{"compound": "Ba4SeS2Te", "space_group": "Pmmm", "system": "+1.5% uniaxial strain along [001]", "method": "r2SCAN meta-GGA", "unit-cell parameter a [Å]": 4.663, "lattice constant b [Å]": 6.666, "cell length c [Å]": 9.560, "crystallographic density D_x [g cm⁻³]": 4.582, "mean nearest-neighbor separation [Å]": 3.295, "shortest S nearest-neighbour distance [Å]": 3.310}
{"compound": "CdSn4Te5", "space_group": "I4", "method": "GGA-PBEsol", "unit-cell parameter a [Å]": 9.842, "cell length c [Å]": 6.236, "crystallographic density D_x [g cm⁻³]": 6.737, "mean nearest-neighbor separation [Å]": 3.067}
{"compound": "CsLiCu2Br4", "space_group": "I222", "system": "+0.5% uniaxial strain parallel to [100]", "method": "r2SCAN meta-GGA", "unit-cell parameter a [Å]": 6.708, "lattice constant b [Å]": 8.446, "cell length c [Å]": 9.135, "crystallographic density D_x [g cm⁻³]": 3.764, "mean nearest-neighbor separation [Å]": 2.479, "shortest Li nearest-neighbour distance [Å]": 2.556}
{"compound": "ZrTe", "space_group": "P4/nmm", "system": "under biaxial strain of -2.4% in the (001) plane", "method": "r²SCAN+D3(BJ)", "unit-cell parameter a [Å]": 3.686, "cell length c [Å]": 7.174, "crystallographic density D_x [g cm⁻³]": 7.458, "mean nearest-neighbor separation [Å]": 2.905, "shortest Zr nearest-neighbour distance [Å]": 2.905, "longest center-to-vertex distance in the Zr coordination polyhedron [Å]": 3.163}
{"compound": "Li2TlGaTe4", "space_group": "I-4", "method": "r2SCAN meta-GGA", "unit-cell parameter a [Å]": 6.440, "cell length c [Å]": 12.44, "crystallographic density D_x [g cm⁻³]": 5.138, "mean nearest-neighbor separation [Å]": 2.695, "shortest Te nearest-neighbour distance [Å]": 2.630, "longest center-to-vertex distance in the Te coordination polyhedron [Å]": 2.877}
{"compound": "Hf4AuC2S", "space_group": "P-6m2", "method": "GGA-PBEsol", "unit-cell parameter a [Å]": 3.299, "cell length c [Å]": 12.95, "crystallographic density D_x [g cm⁻³]": 13.16, "mean nearest-neighbor separation [Å]": 2.394}
{"compound": "Ag6AsPS8", "space_group": "Pm", "system": "-0.8% uniaxial strain parallel to [100]", "method": "HSE06 hybrid DFT", "unit-cell parameter a [Å]": 6.574, "lattice constant b [Å]": 7.853, "cell length c [Å]": 6.958, "crystallographic density D_x [g cm⁻³]": 4.666, "mean nearest-neighbor separation [Å]": 2.279, "shortest S nearest-neighbour distance [Å]": 2.047}
{"compound": "ScNbO4", "space_group": "C2/m", "method": "r2SCAN meta-GGA", "unit-cell parameter a [Å]": 12.87, "lattice constant b [Å]": 3.901, "cell length c [Å]": 6.854, "crystallographic density D_x [g cm⁻³]": 4.076, "mean nearest-neighbor separation [Å]": 1.929, "angle β between the conventional lattice vectors a and c [deg]": 107.1}
{"compound": "Sn2GeSi", "space_group": "Pmm2", "method": "r2SCAN meta-GGA", "unit-cell parameter a [Å]": 4.242, "lattice constant b [Å]": 4.295, "cell length c [Å]": 6.116, "crystallographic density D_x [g cm⁻³]": 5.040, "mean nearest-neighbor separation [Å]": 2.558, "shortest Si nearest-neighbour distance [Å]": 2.491}
{"compound": "HfCoNiGa", "space_group": "Imm2", "method": "GGA-PBEsol", "unit-cell parameter a [Å]": 4.227, "lattice constant b [Å]": 4.228, "cell length c [Å]": 5.969, "crystallographic density D_x [g cm⁻³]": 11.39, "mean nearest-neighbor separation [Å]": 2.587, "avg. distance from Hf to its 8 NNs [Å]": 2.587}
{"compound": "SrCu2O2", "space_group": "I41/amd", "system": "-0.8% uniaxial strain parallel to [110]", "method": "r2SCAN meta-GGA", "unit-cell parameter a [Å]": 5.446, "cell length c [Å]": 9.812, "crystallographic density D_x [g cm⁻³]": 5.632, "mean nearest-neighbor separation [Å]": 1.957, "shortest O nearest-neighbour distance [Å]": 1.833, "longest center-to-vertex distance in the O coordination polyhedron [Å]": 1.833, "experiment": "unstrained SrCu2O2 (I41/amd): a = 5.469, c = 9.826 Å (powder), density 5.54 g/cm³ (single crystal, X-ray density, X-ray diffraction)"}
{"compound": "Ag3TaSSe3", "space_group": "R3m", "system": "-1.5% biaxial strain in the (0001) plane", "method": "r2SCAN meta-GGA", "unit-cell parameter a [Å]": 8.509, "cell length c [Å]": 11.18, "crystallographic density D_x [g cm⁻³]": 5.496, "mean nearest-neighbor separation [Å]": 2.451, "shortest Ta nearest-neighbour distance [Å]": 2.313, "longest center-to-vertex distance in the Ta coordination polyhedron [Å]": 2.473}
{"compound": "MgCd2WO6", "space_group": "R3", "system": "at 10 GPa", "method": "r2SCAN meta-GGA", "unit-cell parameter a [Å]": 5.344, "cell length c [Å]": 13.24, "crystallographic density D_x [g cm⁻³]": 8.047, "mean nearest-neighbor separation [Å]": 1.971, "shortest W nearest-neighbour distance [Å]": 1.907, "longest center-to-vertex distance in the W coordination polyhedron [Å]": 1.907}
{"compound": "Mg6SO3Se2", "space_group": "P1", "method": "r2SCAN meta-GGA", "unit-cell parameter a [Å]": 6.190, "lattice constant b [Å]": 6.218, "cell length c [Å]": 6.414, "crystallographic density D_x [g cm⁻³]": 3.070, "mean nearest-neighbor separation [Å]": 2.112, "shortest Mg nearest-neighbour distance [Å]": 1.954}
{"compound": "RbTlPb2Cl6", "space_group": "R3", "method": "GGA-PBEsol", "unit-cell parameter a [Å]": 7.750, "cell length c [Å]": 19.20, "crystallographic density D_x [g cm⁻³]": 4.573, "mean nearest-neighbor separation [Å]": 2.916}
{"compound": "Si2Ge3C", "space_group": "Imm2", "system": "under biaxial strain of +0.5% in the (001) plane", "method": "r2SCAN meta-GGA", "unit-cell parameter a [Å]": 3.699, "lattice constant b [Å]": 11.17, "cell length c [Å]": 5.222, "crystallographic density D_x [g cm⁻³]": 4.402, "mean nearest-neighbor separation [Å]": 2.145, "shortest Ge nearest-neighbour distance [Å]": 2.003}